Calculated properties

Calculations on Hf2PbC MAX phase with PET-OMat-S (machine-learned potential) yield a V/N of 18.2 Å³/atom.
With DFT-PBEsol, we obtain for NaRhS2 [R3m] a bulk modulus K of 73 GPa.
With LAK, we obtain for BaMgAg2As2O8 [P-3, No. 147] (remark: doubtful) a hole conductivity effective mass (directional harmonic mean) of 1.937 m_e.
With DFT (LDA), we obtain for B2 RhTi [Pm-3m, No. 221] a N(E) within ~0.2 eV of EF of 1.395 states/eV per atom and an avg. Fermi velocity vF of 3.517 10⁵ m/s.
With HSEsol, we obtain for TaGeW2Si2 [Amm2, No. 38] (20 GPa) a V/N of 13.6 Å³/atom.
Calculations on ordered InP0.2Sb0.8 [Cmmm, No. 65] with DFT-r2SCAN yield a lattice constant a of 5.759 Å, a cell length b of 23.70 Å, a c-axis lattice parameter of 4.048 Å, a theoretical density of 6.564 g/cc, a mean NN distance of 2.973 Å and a distance from antimony to the closest atom in its first coordination shell of 3.017 Å.
With DFT-HSE06, we obtain for Nb2MoPt [P4/mmm, No. 123] (remark: without LO-TO splitting) a highest-frequency Γ mode without LO–TO splitting of 251 1/cm.
With PET-OMat-S (machine-learned potential), we obtain for Na2AgAuS2 [P-6m2, No. 187] (remark: without LO-TO splitting) a highest-frequency Γ mode without LO–TO splitting of 213 1/cm.
Calculations on Fe4Ge [I4/m, No. 87] (spiral magnetic structure, 120° turn angle) with DFT-PBEsol yield a N(E) within ~0.4 eV of EF of 1.535 states/eV per atom, a max. atomic spin moment ms of 1.671 Bohr magnetons and a ΔE vs. the FM-start solution of 254.2 meV per Fe atom.
Calculations on Cu2HgSiSeTe3 [Cm, No. 8] (Cm ordered phase, 50% dissimilar pairs) with DFT-HSE06 yield a N(E) within ~0.4 eV of EF of 0.157 states/eV per atom.
Calculations on Zn2SiO4 [I-42d, No. 122] (-2% uniaxial strain parallel to [001]) with HSE06@PBE yield a theoretical direct gap Eg,dir of 4.771 eV. In the lab, unstrained Zn2SiO4 (willemite, R-3) shows a band gap of 5.4 eV.
With HISS, we obtain for CuV2O6 [P-1] (+2% uniaxial strain along [001]) a max. atomic spin moment ms of 0.801 Bohr magnetons. Experimentally, unstrained CuV2O6 (triclinic, P-1) has an ordered moment of 0.7 μB (for Cu, 0 K, powder neutron diffraction with NMR extrapolation).
Calculations on UPt2Al3 [P6/mmm] with MACE-MPA-0 (machine-learned potential) (remark: not the ground state) yield a heat of formation of -0.73 eV/atom.
Calculations on BaCaPCl [R3m] with DFT-r2SCAN yield a theoretical density of 3.329 g/cc, a mean NN distance of 3.017 Å, a lattice constant a of 4.418 Å, a c-axis lattice parameter of 21.59 Å and a mean Ca-site bond distance (CN = 6) of 3.034 Å.
With MACE-MPA-0 (machine-learned potential), we obtain for TaZr3SnO10 [R3m, No. 160] a shear modulus (VRH average) of 74.52 GPa, an aggregate Young's modulus Y (VRH) of 196.8 GPa, a C11 of 293.2 GPa, a C12 of 109.0 GPa, a C13 of 150.8 GPa and a C33 of 240.3 GPa.
Calculations on Pb4Zr3O10 [I4/mmm, No. 139] (at the lattice parameters of Ba4Zr3O10) with DFT-HSE06 yield a mean NN distance of 2.247 Å and an average Pb-site bond length (first coordination sphere) of 2.935 Å.
With MVS, we obtain for MoRuCo2 [I4/mmm] a N(E) within ~0.2 eV of EF of 1.183 states/eV per atom and an avg. Fermi velocity vF of 2.604 10⁵ m/s.
Calculations on W2Ir3Ru3 [P-3m1, No. 164] (at the lattice parameters of Nb2Ir3Ru3) with DFT-HSE06 yield a theoretical band-gap energy of 0.00 eV.
Calculations on Hg2Sn2STe3 [Pmmm] with DFT-r2SCAN yield a lattice constant a of 4.241 Å, a cell length b of 6.240 Å, a c-axis lattice parameter of 8.536 Å, a theoretical density of 7.744 g/cc and a mean NN distance of 2.954 Å.
With DFT-r2SCAN, we obtain for La4Ni6Pt2SiGe7 [I-42m, No. 121] a C33 of 188.6 GPa, a C44 of 73.51 GPa and a Hill-averaged Poisson ratio of 0.330.
With PET-OMat-S (machine-learned potential), we obtain for Ti4Zr4CN [C2/m, No. 12] a lowest optical-branch frequency at the BZ center (negative for an imaginary mode) of 28.42 1/cm.
Calculations on AgSc4AlSe8 [P-42m, No. 111] (-2.4% uniaxial strain parallel to [100]) with DFT-r2SCAN yield a V/N of 28.9 Å³/atom.
With PET-OMat-S+D3(BJ) (machine-learned potential), we obtain for LiGaSe2 [Ibam] a shear modulus (VRH average) of 13.38 GPa, an aggregate Young's modulus Y (VRH) of 34.36 GPa and a Hill-averaged Poisson ratio of 0.284.
Calculations on W2Pt2AlCu [P21/m] (-1% biaxial strain in the (001) plane) with BLYP yield a N(E) within ~0.4 eV of EF of 0.517 states/eV per atom.
With DFT-PBEsol, we obtain for inverse Heusler Mn2CoGe (remark: doubtful) a theoretical band-gap energy of 0.00 eV.
With DFT-HSE06, we obtain for TiPtS2Se2 [P-3m1, No. 164] (under biaxial strain of -0.75% in the (11-20) plane) a theoretical direct gap Eg,dir of 0.383 eV.
Calculations on HfSnMo2O10 [P-1, No. 2] with DFT-PBEsol (remark: doubtful) yield a hole conductivity effective mass (directional harmonic mean) of 2.832 m_e.
Calculations on MnGe4 [Fmmm, No. 69] with MACE-MPA-0 (machine-learned potential) yield a V/N of 17.4 Å³/atom.
With DFT-r2SCAN, we obtain for Pb3TaHf2O9 [P-3m1, No. 164] a heat of formation of -2.63 eV/atom.
Calculations on CsB3S5 [P1, No. 1] with DFT (LDA) yield a theoretical direct gap Eg,dir of 2.420 eV.
With r2SCAN+D3(BJ), we obtain for AgF2 [Immm, No. 71] (under biaxial strain of +3% in the (010) plane) (remark: doubtful) a cell length b of 4.246 Å and an out-of-plane strain normal to (010) of -4.417 %.
With HSE06+D3(BJ), we obtain for SbTeSe4 [P2/m, No. 10] a theoretical band-gap energy of 0.00 eV.